O2 Ti1 (P6$_{2}$22), +2% biaxial strain in the (10-10) plane
functional: GW (G₀W₀@PBE)
theoretical E$_{g}$ (direct): 5.402 eV
lab value: unstrained O2 Ti1 (anatase, I41/amd): smallest direct gap 3.98 eV (experiment quoted from earlier work)

Hf2 N4 Nb1 Zr1 (Cmmm), -1.2% uniaxial strain along [010]
functional: DFT (PBEsol)
longest Hf bond length in the first coordination shell: 2.243 Å
mean transverse strain ε$_{trans}$: 0.189 %

S3 Sb2 (R$\bar{3}$m), +1.5% biaxial strain in the (0001) plane
functional: PBE+D3(BJ)
length of lattice vector a: 3.938 Å
unit-cell parameter c: 26.75 Å
crystallographic density D$_{x}$: 4.712 g/cc
mean NN distance: 2.718 Å
distance from antimony to the closest atom in its first coordination shell: 2.677 Å
longest Sb bond length in the first coordination shell: 2.881 Å
lab value: unstrained S3 Sb2 (orthorhombic, Pnma): density 4.64 g/cm³

Hf1 O6 Sn1 Sr2 (I4/m)
functional: r²SCAN+rVV10
remark: doubtful: it includes the strain energy of another functional's geometry
E$_{form}$: -3.23 eV atom⁻¹